At the PBEsol level, rhombohedral RhPt₂Sn₄ in R3̄m, rhombohedral shows a mean atomic volume of 20.6 Å^3/atom.
According to r²SCAN, cubic Ce₂SO₃ in Pn3̄m, cubic has a mean atomic volume of 16.0 Å^3/atom.
According to r²SCAN, wurtzite CdO in P63mc has a mean atomic volume of 16.2 Å^3/atom. Experiment gives CdO (Fm-3m) a volume of 12.94 Å³/atom (diffraction).
According to PBEsol, tetragonal PbTe₂ in I4/mcm, tetragonal has a mean atomic volume of 31.9 Å^3/atom.
At the r²SCAN level, tetragonal SrPdAuSi₂ in I4̄m2, tetragonal shows a mean atomic volume of 19.1 Å^3/atom.
At the r²SCAN level, hexagonal EuAuAs in P6₃/mmc, hexagonal shows a mean atomic volume of 23.7 Å^3/atom.
According to PET-OMAD-S (machine-learned potential), Ta3Mo3C5N in P2 has a mean atomic volume of 10.6 Å^3/atom.
At the r²SCAN level, orthorhombic Nb₈Pt in Fmmm, orthorhombic shows a mean atomic volume of 17.6 Å^3/atom.
According to PET-OMat-S (machine-learned potential), hexagonal U₃RuRh₂Sn₃ in P6̄, hexagonal has a mean atomic volume of 21.0 Å^3/atom.
According to PET-OMAD-S (machine-learned potential), tetragonal SrPt₂ZnGe in I4̄m2, tetragonal has a mean atomic volume of 19.5 Å^3/atom.
At the MACE-MPA-0 (machine-learned potential) level, monoclinic Rb₂SrZn₂Se₄ in C2/m, monoclinic shows a mean atomic volume of 30.7 Å^3/atom.
According to PBEsol, cubic Nb₄SnSe₈ in F4̄3m, cubic has a mean atomic volume of 22.5 Å^3/atom.
At the r²SCAN level, WMo2NbC4 in Imm2 shows a mean atomic volume of 10.7 Å^3/atom.
According to PET-OMat-S (machine-learned potential), trigonal In₂GaAs₂Sb in P3̄m1, trigonal has a mean atomic volume of 23.9 Å^3/atom.
At the PET-MAD-S 1.6 (machine-learned potential) level, Mg4CdHg5Te10 in C2 shows a mean atomic volume of 34.7 Å^3/atom.
At the r²SCAN level, rhombohedral Co₃Cu₂ in R3̄m, rhombohedral shows a mean atomic volume of 11.1 Å^3/atom.
At the PET-OMat-S (machine-learned potential) level, orthorhombic YPd₃Au₄ in Immm, orthorhombic shows a mean atomic volume of 17.8 Å^3/atom.
According to PET-OMat-S (machine-learned potential), tetragonal ZrTiSn in I4/mmm, tetragonal has a mean atomic volume of 21.1 Å^3/atom.
According to PBEsol, orthorhombic MgHf₃Ti₂Ni₆ in Immm, orthorhombic has a mean atomic volume of 14.5 Å^3/atom.
At the HISS level, Ca2LaYGa4Si4 in C2/m shows a mean atomic volume of 21.5 Å^3/atom.
At the MACE-MPA-0 (machine-learned potential) level, rhombohedral YScRu₃Ni in R3m, rhombohedral shows a mean atomic volume of 16.7 Å^3/atom.
At the r²SCAN level, TaRu2 in I41/amd shows a mean atomic volume of 15.0 Å^3/atom.
According to optPBE-vdW, orthorhombic MgZn₃Se₂Te₂ in Pmm2, orthorhombic has a mean atomic volume of 27.7 Å^3/atom.
At the r²SCAN level, Pt4Ag2Se5S in Cm shows a mean atomic volume of 20.5 Å^3/atom.